Simulation summary

r²SCAN gives trigonal Cs4K2Pd3C6 (space group P31m, no. 157) a volume of 27.8 Å3/atom. r²SCAN+D4 gives trigonal Y2O2(CN2) (space group P-3m1, no. 164) a volume of 13.8 Å3/atom. r²SCAN predicts that trigonal Li2Cd3H (space group P-3m1, no. 164) has a volume of 16.4 Å3/atom. r²SCAN predicts that orthorhombic BaRhSi (space group Pnma, no. 62) has a volume of 27.6 Å3/atom. Experiment gives Mg(NH2)2 (I41/acd) a volume of 9.67 Å³/atom (diffraction). r²SCAN+D3 gives orthorhombic Mg(NH2)2 (space group Ibam, no. 72) a volume of 10.0 Å3/atom. r²SCAN+rVV10 predicts that monoclinic BaSi3 (space group C2/m, no. 12) has a volume of 24.4 Å3/atom. In experiments on RbSbB2O6 (Cc), the volume is 12.67 Å³/atom (293 K, diffraction). r²SCAN predicts that monoclinic RbSbB2O6 (space group Cc, no. 9) has a volume of 12.8 Å3/atom. r²SCAN gives rhombohedral LiPd2Cu (space group R-3m, no. 166) a volume of 13.6 Å3/atom. r²SCAN+D4 predicts that monoclinic H5IO3 (space group P21, no. 4) has a volume of 11.5 Å3/atom. r²SCAN predicts that hexagonal Ca2GaSiC6 (space group P-6m2, no. 187) has a volume of 13.7 Å3/atom. r²SCAN gives orthorhombic Ba5O4Te (space group Immm, no. 71) a volume of 25.7 Å3/atom. r²SCAN gives rhombohedral CrTh2TiN6 (space group R3, no. 146) a volume of 12.0 Å3/atom. r²SCAN predicts that NaAlO2 (space group Pna21) has a volume of 12.3 Å3/atom. r²SCAN gives monoclinic ZnAl2P4 (space group P21/c, no. 14) a volume of 20.2 Å3/atom. r²SCAN+rVV10 gives rhombohedral NaLi2AlF6 (space group R-3, no. 148) a volume of 10.2 Å3/atom. r²SCAN+U gives Li2Ni5FeO8 (space group Cmmm) a volume of 8.9 Å3/atom.